SnGeSi$_{4}$N$_{8}$ (Pm) was studied in GFN1-xTB (tight binding), where its v$_{L}$ (polycrystal) equals 7.383 km s⁻¹, its transverse wave speed c$_{T}$ in a polycrystalline solid equals 4.016 km s⁻¹ and its elastic-constant Debye temperature T$_{D}$ equals 584.9 K.
SnSe (Fm-3m) (on the lattice of PbSe) was studied in SevenNet-l3i5 (machine-learned potential), where its v$_{L}$ (polycrystal) equals 3.306 km s⁻¹, its transverse wave speed c$_{T}$ in a polycrystalline solid equals 1.926 km s⁻¹ and its elastic-constant Debye temperature T$_{D}$ equals 204.6 K. Experiment gives unstrained SnSe (Pnma) a transverse speed of sound of 1250 m/s (ultrasonic pulse echo). Experiment gives unstrained SnSe (orthorhombic distorted rock salt, Pnma) a Debye temperature of 188 K (300 K). Experiment gives unstrained SnSe (α, Pnma) a longitudinal speed of sound of 2717 m/s, or 2.717 km/s.
In$_{2}$PtLi (Fm-3m) was studied in PET-OMat-S (machine-learned potential), where its v$_{L}$ (polycrystal) equals 3.537 km s⁻¹, its transverse wave speed c$_{T}$ in a polycrystalline solid equals 1.737 km s⁻¹ and its elastic-constant Debye temperature T$_{D}$ equals 221.4 K.
VC (Fm-3m) (in the TaC lattice) was studied in PET-OMat-S (machine-learned potential), where its v$_{L}$ (polycrystal) equals 7.026 km s⁻¹, its transverse wave speed c$_{T}$ in a polycrystalline solid equals 4.285 km s⁻¹ and its elastic-constant Debye temperature T$_{D}$ equals 629.4 K.
Within MACE-MPA-0 (machine-learned potential), Sc3BPb (Pm-3m) is found to have a v$_{L}$ (polycrystal) of 4.954 km s⁻¹, a transverse wave speed c$_{T}$ in a polycrystalline solid of 3.151 km s⁻¹ and an elastic-constant Debye temperature T$_{D}$ of 376.3 K.
SnPtMgLi (F-43m) was studied in MACE-MPA-0 (machine-learned potential), where its v$_{L}$ (polycrystal) equals 3.923 km s⁻¹, its transverse wave speed c$_{T}$ in a polycrystalline solid equals 2.017 km s⁻¹ and its elastic-constant Debye temperature T$_{D}$ equals 261.2 K.
Ti (Fm-3m) was studied in GFN1-xTB (tight binding), where its v$_{L}$ (polycrystal) equals 7.332 km s⁻¹, its transverse wave speed c$_{T}$ in a polycrystalline solid equals 3.745 km s⁻¹ and its elastic-constant Debye temperature T$_{D}$ equals 473.4 K. When Ti (P63/mmc) is measured, the longitudinal speed of sound is 6.1 km/s (isotropic) and the transverse speed of sound is 3.125 km/s (polycrystal, 295 K). When Ti (phase not stated) is measured, the Debye temperature is 420 K (calorimetric, from low-temperature heat capacity).
Within DFT (PBE), cubic Laves phase Pt$_{2}$Na is found to have a v$_{L}$ (polycrystal) of 4.122 km s⁻¹, a transverse wave speed c$_{T}$ in a polycrystalline solid of 2.316 km s⁻¹ and an elastic-constant Debye temperature T$_{D}$ of 292.1 K.
GaAl$_{2}$InAs$_{3}$Sb (P1) (P1 ordering, 58% unlike pairs) was studied in PET-MAD-S 1.6 (machine-learned potential), where its v$_{L}$ (polycrystal) equals 4.667 km s⁻¹, its transverse wave speed c$_{T}$ in a polycrystalline solid equals 2.625 km s⁻¹ and its elastic-constant Debye temperature T$_{D}$ equals 294.4 K.
Within MACE-MPA-0 (machine-learned potential), antiperovskite InLa$_{3}$O (Pm-3m) is found to have a v$_{L}$ (polycrystal) of 4.109 km s⁻¹, a transverse wave speed c$_{T}$ in a polycrystalline solid of 2.305 km s⁻¹ and an elastic-constant Debye temperature T$_{D}$ of 257.9 K.
Within SevenNet-0 (machine-learned potential), cubic PdS$_{2}$ (remark: doubtful: the cell is unstable against strain in DFT) is found to have a v$_{L}$ (polycrystal) of 4.405 km s⁻¹, a transverse wave speed c$_{T}$ in a polycrystalline solid of 1.163 km s⁻¹ and an elastic-constant Debye temperature T$_{D}$ of 152.9 K.
Within PET-OMat-S (machine-learned potential), CrV (Pm-3m) is found to have a v$_{L}$ (polycrystal) of 6.147 km s⁻¹, a transverse wave speed c$_{T}$ in a polycrystalline solid of 2.431 km s⁻¹ and an elastic-constant Debye temperature T$_{D}$ of 354.5 K.
LaGe$_{3}$ (Pm-3m) was studied in MACE-MPA-0 (machine-learned potential), where its v$_{L}$ (polycrystal) equals 4.190 km s⁻¹, its transverse wave speed c$_{T}$ in a polycrystalline solid equals 2.251 km s⁻¹ and its elastic-constant Debye temperature T$_{D}$ equals 266.9 K.
Ga$_{4}$SbAs$_{3}$ (P-43m) (in the In$_{4}$SbAs$_{3}$ lattice) was studied in DFT (PBEsol) (remark: doubtful: the k-mesh, or the interpolation on it, may be too coarse), where its v$_{L}$ (polycrystal) equals 3.441 km s⁻¹, its transverse wave speed c$_{T}$ in a polycrystalline solid equals 2.356 km s⁻¹ and its elastic-constant Debye temperature T$_{D}$ equals 246.4 K.
diamond cubic Si (Fd-3m) was studied in DFT (PBEsol), where its v$_{L}$ (polycrystal) equals 8.691 km s⁻¹, its transverse wave speed c$_{T}$ in a polycrystalline solid equals 5.140 km s⁻¹ and its elastic-constant Debye temperature T$_{D}$ equals 623.9 K. In the lab, it shows a longitudinal speed of sound of 9.04 km/s, a transverse speed of sound of 5.39 km/s (single crystal) and a Debye temperature of 645 K (cubic, single crystal).
Within SevenNet-l3i5 (machine-learned potential), TlSr (Pm-3m) is found to have a v$_{L}$ (polycrystal) of 2.307 km s⁻¹, a transverse wave speed c$_{T}$ in a polycrystalline solid of 1.103 km s⁻¹ and an elastic-constant Debye temperature T$_{D}$ of 113.1 K.